First-principles data

Task: estimate the DFT-r2SCAN result for B3 magnesium telluride (on the lattice of MnTe).
Answer: computed band-gap energy 3.2 eV
Measurements on unstrained MgTe (F-43m) find a band gap of 3.5 eV (quoted in the Experimental column of Table 1).

Task: estimate the DFT-r2SCAN result for hexagonal HfTa2Zr3N6 (hafnium tantalum zirconium nitride) (P-6m2) (remark: doubtful).
Answer: 300 K lattice-scattering resistivity along c 28.73 μΩ·cm

Task: estimate the GFN1-xTB (tight binding) result for cubic zirconium(IV) sulfide (Fd-3m).
Answer: V/N 25 Å³ per atom

Task: estimate the DFT-HSE06 result for tetragonal Ti-V-Ga compound TiV2Ga4 (I4/mmm).
Answer: density of states within about 0.2 eV of the Fermi energy 0.262 states/eV per atom, G_VRH 96.34 GPa, aggregate Young's modulus Y (VRH) 237.1 GPa, stiffness matrix element C11 258.6 GPa, stiffness matrix element C12 128.1 GPa and stiffness matrix element C13 67.01 GPa

Q: What does DFT-r2SCAN give for KMgSb (P4/nmm)?
A: The formation energy is -0.7 eV atom⁻¹.

Task: estimate the BLYP+U result for rhombohedral Zn2GaAl3O8 (zinc gallium aluminum oxide) (R-3m) (+1.2% biaxial strain in the (0001) plane).
Answer: computed band-gap energy 3.9 eV

Q: What does HSE12s give for Cu2Ga2TeS3 (C2)?
A: The bulk modulus B is 68 GPa.

Task: estimate the DFT-r2SCAN result for monoclinic Pb4O2SBr2 (C2/m).
Answer: V/N 26 Å³ per atom